Computed values

When rutile (TiO2) is calculated with vdW-DF2, the E_form is -3.4 eV/atom. Experiment gives it a formation enthalpy of -945 kJ/mol (rutile, 298.15 K).
When RhGe (#62) is calculated with PET-MAD (a learned potential that was trained on r²SCAN), at its own relaxed structure and not DFT's, the E_form is -0.6 eV/atom. When it is measured, the formation enthalpy is -110 kJ/mol (by direct synthesis calorimetry).
When inverse spinel MgFe2O4 (#74) is calculated with PBE+D3 (remark: D3 may have made this false), the E_form is -1.8 eV/atom. Experimentally, MgFe2O4 (magnesioferrite, cubic, Fd-3m) has a formation enthalpy of -1430 kJ/mol (298 K).
When beta-CdTeO3 is calculated with r²SCAN, corrected for spin-orbit coupling, the E_form is -1.2 eV/atom. When CdTeO3 (amorphous) is measured, the formation enthalpy is -618 kJ/mol.
We ran revTPSS on Ba2SmInTe5 (#36) and found that its E_form is -1.4 eV/atom.
When K2EuGeSe5 (#14) is calculated with r²SCAN, the E_form is -1.2 eV/atom.
We ran GGA-PBEsol on Ag6Mo10O33 (P-1) (remark: it relaxed far from the starting structure) and found that its E_form is -1.6 eV/atom.
We ran revTPSS on alpha-NiS (#194) and found that its E_form is -0.2 eV/atom. In experiments on it, the formation enthalpy is -92.8 kJ/mol (NiAs type, 298 K).
We ran RPBE on Cs2CO3 (#14) and found that its E_form is -1.6 eV/atom. Experimentally, it has a formation enthalpy of -1119 kJ/mol (298 K).
We ran GGA-PBE on MoOCl2 (#12) and found that its E_form is -1.4 eV/atom. Measurements on MoOCl2 (C2/m) find a formation enthalpy of -1.37 eV/atom (298 K).
When pyrite-type MnS2 is calculated with r²SCAN, the E_form is -0.7 eV/atom. When it is measured, the formation enthalpy is -223.8 kJ/mol (hauserite, 298.15 K).
When chalcopyrite CuInS2 is calculated with revTPSS, the E_form is -0.4 eV/atom. Experiment gives it a formation enthalpy of -221.7 kJ/mol, or -0.5744 eV/atom.
When zinc blende InSb is calculated with GGA-PBE, the E_form is -0.1 eV/atom. Experiment gives InSb (F-43m) a formation enthalpy of -30.5 kJ/mol (zincblende, 300 K).
When SrGa2S4 (#70) is calculated with LAK, the E_form is -1.4 eV/atom.
We ran r²SCAN+U on Na7Co2O6 (C2/c) and found that its E_form is -1.5 eV/atom.
We ran PET-OMATPES (a learned potential that was trained on r²SCAN), at its own relaxed structure and not DFT's on ZrAu2 (#139) and found that its E_form is -0.6 eV/atom.
When chalcopyrite ZnSnAs2 (I-42d) is calculated with BEEF-vdW, the E_form is -0.2 eV/atom. Experiment gives it a formation enthalpy of -58.6 kJ/mol, or -0.152 eV/atom.
When cervantite (SbO2) is calculated with r²SCAN+D4, the E_form is -1.5 eV/atom. Measurements on SbO2 (Pna21) find a formation enthalpy of -907.5 kJ/mol for Sb2O4 (cervantite, 298.15 K).
When InBr3 (#12) is calculated with vdW-DF-cx, the E_form is -0.8 eV/atom. In the lab, it shows a formation enthalpy of -97.2 kcal/mol, or -1.05 eV/atom (298 K).
We ran HSE06+D3 on marcasite-type FeSe2 (Pnnm) and found that its E_form is -0.4 eV/atom. Experiment gives it a formation enthalpy of -108.7 kJ/mol (powder, 298.15 K, assessed thermochemical data).
We ran r²SCAN+rVV10 on Ni2VGa (Fm-3m) and found that its E_form is -0.3 eV/atom.
When D022 VAl3 (#139) is calculated with GGA-PBEsol, the E_form is -0.3 eV/atom. Experimentally, it has a formation enthalpy of -111 kJ/mol (at 298 K, by calorimetry).
When α-KYbW2O8 is calculated with r²SCANh, the E_form is -2.7 eV/atom.
When phenacite-type Ge3N4 is calculated with HSE, the E_form is -0.1 eV/atom. Experiment gives Ge3N4 (phase not stated) a formation enthalpy of -15.1 kcal/mol (298 K).